[r2SCAN meta-GGA] titanium dioxide [Pnnm, #58]: formation energy = -3.23 eV/atom [measured: TiO2 (rutile, P42/mnm): formation enthalpy -945 kJ/mol (298 K)]
[rev-vdW-DF2] BiSbF6 [Pmn21]: formation energy = -2.44 eV/atom
[r2SCAN meta-GGA] ScMoTc2 [Fm-3m]: formation energy = -0.19 eV/atom
[DFT (PBEsol)] TiMoBe4 [F-43m, #216]: formation energy = -0.23 eV/atom
[rev-vdW-DF2] cubic NaTaO3 [Pm-3m]: formation energy = -2.77 eV/atom [measured: NaTaO3 (orthorhombic perovskite, Pnma): formation enthalpy -1378 kJ/mol (powder, 298 K, oxide melt solution calorimetry with thermochemical cycle)]
[r2SCAN meta-GGA] Zn4N2Te [R3, #146]: formation energy = -0.14 eV/atom
[r2SCAN+D4] Li3BiSeBr4 [R3m, #160]: formation energy = -1.34 eV/atom
[r2SCAN meta-GGA] FrB3O5 [P212121]: formation energy = -2.58 eV/atom
[r2SCAN meta-GGA] Ra4BiS5 [I4/m, #87]: formation energy = -1.78 eV/atom
[r2SCAN+rVV10] Cs2NaAl3F12 [R-3m, #166]: formation energy = -3.71 eV/atom
[r2SCAN meta-GGA] Rb3Ga5Al4 [I-4m2]: formation energy = -0.13 eV/atom
[r2SCAN meta-GGA] La2Lu3Pd2Ag2 [I4mm, #107]: formation energy = -0.51 eV/atom
[DFT (PBEsol)] BaMg2Ir2 [P4/mmm]: formation energy = -0.17 eV/atom
[r2SCAN+D4] β-tellurium dioxide [Pbca, #61]: formation energy = -1.10 eV/atom [measured: formation enthalpy -323 kJ/mol (orthorhombic)]
[r2SCAN meta-GGA] PaIrPt2 [P4/mmm]: formation energy = -1.00 eV/atom
[r2SCAN+rVV10] NaTlBi2 [P4/mmm]: formation energy = -0.18 eV/atom